anti-CdI2-type Ta₂C, Na-for-Ta substitution (Na_Ta), site fraction 1/18
functional: DFT-HSE06
remark: doubtful: it includes the strain energy of another functional's geometry
ΔE_sub: 5.05 eV

PtCo₄(110) (I4/m, #87), 4.0 Å thick film
functional: DFT-PBEsol
magnetic moment: 1.60 Bohr magnetons per atom

Ni₅Fe₃ (Cmmm, #65)
functional: DFT (LDA)
magnetic moment: 1.38 Bohr magnetons per atom

SnGa₃Ba₂ (Pmm2, #25), neutral Sn on the Ga site (Sn_Ga) (next to 2 Ga and 1 Sn), 24-atom simulation cell, with respect to the elemental phases
functional: DFT-r2SCAN
defect formation energy: -0.10 eV

AgCoLa₂(110) (P2₁/m, #11), 10.3 Å thick film
functional: mBEEF
remark: doubtful: it includes the strain energy of another functional's geometry
specific surface energy: 0.67 J m-2

La2YCu3O6 (C2/m)
functional: SevenNet-0 (machine-learned potential)
incompressibility: 102 GPa

L12 Co₃V(111), 8.0 Å thick film
functional: MEAM (force field)
specific surface energy: 2.12 J m-2

KSnFI2 (P21/m), sheet, 1 layer
functional: HSE06+D3
VBM depth below vacuum: 6.00 eV

InRuNb₆ (Pm-3, #200), Au-for-Ru substitution (Au_Ru), site fraction 1/4
functional: r2SCAN+SOC
ΔE_sub: 0.35 eV

VW₃Se₈ (P-6m2, #187), I-for-Se substitution (I_Se) (site 3 of 4), site fraction 1/24
functional: TM
electronic density of states near the Fermi level (within about 0.4 eV): 0.212 states/eV per atom
spin polarization near EF: -23.38 %
net magnetic moment of the simulation cell (spin only): 2.386 μ_B
maximum atom-resolved spin moment: 0.779 μ_B

Ca2Pd2Cu (Fdd2)
functional: DFT-PBEsol
remark: without LO-TO splitting
highest Γ-point phonon frequency: 251 cm-1

RhBa₂(11-20) (P-3m1, #164), 8.8 Å thick film
functional: DFT-r2SCAN
mean nearest-neighbour distance: 2.800 angstrom
z_max − z_min of the slab's atomic positions: 6.958 angstrom
minimum distance between any two atoms: 2.662 angstrom

AgMgBaGe₂ (I-4m2, #119), In-for-Ge substitution (In_Ge), site fraction 1/18
functional: r2SCAN+D3(BJ)
ΔE_sub: 0.36 eV

AlCuSe₂(101) (P4₂/m, #84), 16.7 Å thick film
functional: DFT-PBEsol
calculated energy gap: 1.91 eV
measured: bulk AlCuSe2 (I-42d): band gap = 2.74 eV (single crystal, 77 K, photoreflectance A exciton)

In₂Pt₃ (P6₃/mmc, #194), Hf-for-In substitution (Hf_In) (site 2 of 3), site fraction 1/16
functional: DFT-r2SCAN
ΔE_sub: -1.07 eV

Nb₂Ti₃ZrSc₂C₈ (C2/m, #12)
functional: DFT-PBEsol
formation energy from the elements: -0.76 eV/atom